AuInSn3 [Cc], +1% biaxial strain in the (100) plane
functional: r2SCAN
D(E) averaged from about 0.2 eV below to about 0.2 eV above EF: 0.420 states/eV per atom

LaAgOS [P3m1], +2.4% uniaxial strain along [1-100]
functional: PBE
volume per atom: 22.7 Å^3/atom
experimental value: unstrained LaAgOS (P4/nmm): volume 18.74 Å³/atom (diffraction)

monoclinic Pb2Sn8Se5Te5 [Cm], (001) plane strained biaxially by -2.4%, remaining dimensions unchanged
functional: r2SCAN
E_strain: 9.999 meV atom⁻¹
average of the two in-plane principal stresses (tension taken as positive): -2.277 GPa

delafossite copper(I) aluminate [R-3m]
functional: RPBE
volume per atom: 10.5 Å^3/atom
experimental value: volume 10.04 Å³/atom (diffraction)